crystal; space group; case; theory; remark; ω_max(Γ) [cm-1]; experiment
AlHI; Immm, #71; in the InHI lattice; DFT (PBEsol); without LO-TO splitting; 4096; -
magnesium gallium selenide (MgGa2Se4); Fd-3m, #227; in the MgSc2Se4 lattice; DFT (PBEsol); without LO-TO splitting; 246; -
Au3AgZn4; R-3m, #166; at 5 gigapascals; DFT (PBEsol); without LO-TO splitting; 177; -
wurtzite ZnSe; P63mc; at 4 GPa; PET-OMAD-S (machine-learned potential); without LO-TO splitting; 235; ZnSe (zinc blende, F-43m) at ambient pressure: highest zone-centre phonon = 205 cm⁻¹ (powder, 300 K, Raman scattering)
YSc2In3N6; P3m1; -; PET-OMat-S (machine-learned potential); without LO-TO splitting; 593; -
Sc2MoAl2Ga; C2/m, #12; -; DFT (r2SCAN); without LO-TO splitting; 428; -
LiY2O3H; Immm; -; MACE-MPA-0 (machine-learned potential); without LO-TO splitting; 1571; -
Pd2RhIn3; P-3m1, #164; -; SevenNet-0 (machine-learned potential); without LO-TO splitting; 151; -
ordered Cd0.8Hg0.2Te; R3m, #160; -; DFT (r2SCAN); without LO-TO splitting; 157; -
TiCu2Si; F-43m; -; DFT (PBEsol); without LO-TO splitting; 318; -
lead sesquioxide (Pb2O3); P21/c, #14; -; DFT (PBEsol); without LO-TO splitting; 546; -
Mg2ZnI6; C2/m, #12; in the Mg2CdI6 lattice; HSE06+D3; without LO-TO splitting; 245; -
ordered YHf0.5Zr0.5NO2; C2, #5; -; MACE-MPA-0+D3(BJ) (machine-learned potential); without LO-TO splitting; 812; -
TiPdGe; F-43m; -; DFT (PBEsol); without LO-TO splitting; 250; -
SrSc2ZrO6; P-3m1, #164; -; PET-OMAD-S (machine-learned potential); without LO-TO splitting; 813; -
InCdVBr6; P312; -; DFT (r2SCAN); without LO-TO splitting; 211; -
TiTaWAg; P4mm, #99; -; DFT (PBEsol); without LO-TO splitting; 260; -
Ca2HgF6; Immm, #71; biaxially strained by +1.2% in the (001) plane; DFT (r2SCAN); without LO-TO splitting; 371; -
CsRbHOCl; P1; +1.5% biaxial strain in the (001) plane, other dimensions held; DFT (r2SCAN); without LO-TO splitting; 3782; -
magnetite (Fe3O4); Fd-3m; -1.5% uniaxial strain along [001]; SevenNet-0 (machine-learned potential); without LO-TO splitting; 563; unstrained Fe3O4 (cubic inverse spinel, Fd-3m): highest zone-centre phonon = 668 cm⁻¹ (single crystal, Raman spectroscopy)
HBr phase III; Cmc21; at 1.5 GPa; optB86b-vdW; without LO-TO splitting; 2087; -
Cs2Cd2SSe2; C2/m, #12; biaxially strained by -1% in the (100) plane; DFT (PBEsol); without LO-TO splitting; 336; -
BaRh3Sn2; P6/mmm, #191; -; SevenNet-0 (machine-learned potential); without LO-TO splitting; 199; -
Ga4NAs3; Amm2; -; GFN1-xTB (tight binding); without LO-TO splitting; 320; -
silver arsenide (Ag3As); Pmmn, #59; -; hybrid DFT (HSE06); without LO-TO splitting; 145; -
V4Au; I4/m, #87; -; PET-OMAD-S (machine-learned potential); without LO-TO splitting; 276; -
Cu3Ni2; C2/m; -; hybrid DFT (HSE06); without LO-TO splitting; 258; -
MgAl; Pm-3m, #221; -; SevenNet-l3i5 (machine-learned potential); without LO-TO splitting; 235; -
HgCdSe2; Cm; on the lattice of HgCdS2; PET-OMat-S+D3(BJ) (machine-learned potential); without LO-TO splitting; 233; -
Ca2Ni3Au; R-3m, #166; -; DFT (r2SCAN); without LO-TO splitting; 234; -
HfIr; P4/mmm, #123; -; PET-MAD-S 1.6 (machine-learned potential); without LO-TO splitting; 137; -
YAgSSe; Cmm2, #35; +0.75% uniaxial deformation along [010]; DFT (r2SCAN); without LO-TO splitting; 298; -